First-principles data

GLLB-SC predicts that ZnCdSe2(11-20) surface (P3m1) (8.3 Å film) has a calculated smallest direct gap of 3.189 eV. In the lab, bulk ZnCdSe2 (alloy, F-43m) shows a band gap of 2.1 eV (experimental value quoted from Adachi's 2009 compilation).

SevenNet-0 (machine-learned potential) gives the In_Mg defect in rock salt magnesia (1 in 16) a substitution energy of 4.94 eV.

PBEsol gives Nb3TaN4(11-20) surface (P-6m2) (5.9 Å film) a density of states within about 0.2 eV of the Fermi level of 0.668 states/eV per atom.

PBEsol predicts that ZrHf3Sn2Ba2O12 (Cm) has an energy of mixing from BaSnZr2O6 and BaSnHf2O6 in the Pmm2 structure of 0.392 meV/atom.

PBE gives the v_Ge^0 defect (site 1 of 5) in SiGe (Cm) (30-atom cell, Ge-rich) a defect formation energy of 2.86 eV.

PBEsol predicts that AgAl6 (C2/m) has a lattice constant a of 8.770 Å, a lattice constant b of 4.055 Å, a lattice constant c of 6.506 Å, a density of 3.904 g/cm³, a mean distance to the nearest neighbour of 2.765 Å and a β of the conventional cell of 97.42 °.

PET-OMat-S (machine-learned potential) predicts that the Al_As defect in lautite (CuAsS) (Pnma) (1 in 8) has a substitution energy of -0.27 eV.

PET-MAD-S 1.6+D3(BJ) (machine-learned potential) gives SnTiHf2S8 (Cm) an energy of formation of -1.48 eV per atom.

PBEsol predicts that La4N3H3 (P2/m) has a mean distance from H to its 4 nearest neighbours of 2.644 Å.

PBE gives Os2CsO6 (I41/amd) a density of states within about 0.4 eV of the Fermi level of 0.649 states/eV per atom.

PBEsol predicts that the Ni_Al defect in G-phase Al12Mn (1 in 24) has a density of states within about 0.4 eV of the Fermi level of 0.405 states/eV per atom.

PW91 gives Co2GeSi(100) surface (P21) (9.1 Å film) (remark: doubtful: it includes the strain energy of another functional's geometry) a surface energy of 1.46 J/m².